rVV10 predicts that C$_4$H$_6$AuF$_6$N$_2$P (space group Pa$\bar{3}$, No. 205) has a volume of 11.4 Å³ per atom. Experiment gives it a volume of 11.80 Å³/atom (90 K, diffraction). DFT (PBEsol) gives Ir$_3$Si$_4$ (space group R$\bar{3}$m, No. 166) a volume of 15.1 Å³ per atom. r2SCAN meta-GGA gives coloradoite (HgTe) (-3% biaxial strain in the (110) plane) a volume of 34.5 Å³ per atom. In experiments on unstrained HgTe (F-43m), the volume is 34.01 Å³/atom (diffraction). PET-OMat-S+D3(BJ) (machine-learned potential) gives Ga$_3$NAs$_2$ (space group I$\bar{4}$m2, No. 119) (+1.6% biaxial strain in the (001) plane) a volume of 18.8 Å³ per atom. PET-OMAD-S+D3(BJ) (machine-learned potential) gives KSrP (space group P4/nmm) a volume of 32.7 Å³ per atom. r2SCAN meta-GGA predicts that KCdGeO$_3$F (space group P$\bar{6}$m2, No. 187) has a volume of 17.2 Å³ per atom. PET-OMat-S (machine-learned potential) gives Cu$_4$In$_3$Sb (space group Cmmm, No. 65) a volume of 19.9 Å³ per atom. rVV10 predicts that ZrSe2 (space group R3m) has a volume of 26.0 Å³ per atom. DFT-LDA predicts that BaTaAs$_2$ (space group P6$_3$/mmc, No. 194) has a volume of 23.0 Å³ per atom. DFT (PBEsol) gives MgBe2Zn2S5 (space group R3m) (R3m order with 20% unlike pairs) a volume of 17.8 Å³ per atom. PET-OMat-S (machine-learned potential) predicts that A15 Nb$_3$Si (+1.2% biaxial strain in the (111) plane) has a volume of 17.1 Å³ per atom. Experiment gives unstrained Nb3Si (Pm-3m) a volume of 18.79 Å³/atom (diffraction). MACE-MPA-0 (machine-learned potential) predicts that Rb$_4$SiO$_4$ (space group P$\bar{1}$, No. 2) (-2% uniaxial strain along [100]) has a volume of 20.7 Å³ per atom.